Calculated properties

formula & space group & system & method & remark & calculated VBM–CBM gap [eV] & measured \\
\hline
WO3 & Pm-3m & -1.5% uniaxial strain along [110] & GW (G0W0@PBE) & - & 1.08 & unstrained WO3 (γ, monoclinic I): band gap 2.6 eV (298 K) \\
rhombohedral Sc$_2$GaAlS$_6$ & R3 & - & PBE & - & 1.48 & - \\
trigonal WSnC$_2$ & P3m1 & - & MS2 & - & 0.00 & - \\
rhombohedral VNbCN & R3m & - & LDA & - & 0.00 & - \\
rhombohedral SnSi$_7$ & R3 & at 4.5 GPa & PBE & - & 0.00 & - \\
monoclinic NaNiSe$_2$ & C2/c & +2% biaxial strain in the (001) plane & PBE & - & 0.00 & - \\
orthorhombic Sc$_2$InN$_3$ & Immm & -3% uniaxial strain along [010] & PBE & - & 1.05 & - \\
monoclinic Pb$_8$S$_3$Se$_5$ & Pm & - & optB88-vdW & - & 0.37 & - \\
trigonal ScInTe$_3$ & P3m1 & - & r²SCAN+D3(BJ) & - & 0.58 & - \\
monoclinic GeSiAs$_2$O & Cc & -3.6% biaxial strain in the (100) plane & HSE06@PBE & doubtful: the step to a band edge, which was taken from another method's bands, may not hold here & 1.09 & - \\
triclinic Mg$_4$SnGeSi$_2$N$_8$ & P1 & +1% uniaxial strain along [001] & HSE06+D3(BJ) & - & 4.02 & - \\
cadmium thiogallate (CdGa$_2$S$_4$) & - & - & HSE06@PBE & - & 3.06 & band gap 3.44 eV (298 K, direct; nature of gap disputed, absorption) \\
tetragonal SnGeSi$_{14}$ & P$\bar{4}$2m & - & HSE06 & - & 0.88 & - \\
cubic Ca$_2$SnZrO$_6$ & Fm$\bar{3}$m & - & HSE06@PBE & - & 5.43 & - \\
tetragonal MgCdGe$_2$O$_4$ & P4mm & on the lattice of MgCdSn2O4 & LDA & - & 0.96 & - \\
zinc-blende SiGe & F-43m & -1.6% biaxial strain in the (110) plane & GW (G0W0@PBE) & - & 0.77 & Si0.5Ge0.5 (alloy, amorphous): optical gap 1.45 eV (film, hydrogenated a-Si,Ge:H, about 50 at.% Ge, glow discharge, Tauc plot) \\
zincochromite (zinc chromite) & - & spins alternating (001) planes & HSE03 & - & 4.05 & - \\
monoclinic MgBeSe$_4$ & P2$_1$/c & - & HSE06@PBE & - & 2.12 & - \\
Hf2SiN4 & I-42d & - & PBEsol & - & 1.45 & - \\
trigonal Sn$_2$S$_3$Te & P3m1 & on the lattice of Mo2S3Te & PBE & - & 0.00 & - \\
Ga2TeSe & P-3m1 & - & HSE06@PBE & - & 0.89 & GaTe0.5Se0.5 (alloy, monoclinic, C2/m): band gap 1.8 eV (nanostructure, photoluminescence) \\
M'-type lutetium tantalate & - & - & PBE0@PBE & - & 6.76 & - \\
Mn3RhN & Pm-3m & +3.6% biaxial strain in the (001) plane, other dimensions held & r2SCAN & doubtful & 0.00 & - \\
tetragonal RhAl$_4$ & I4/m & on the lattice of CoAl4 & PBE & - & 0.00 & - \\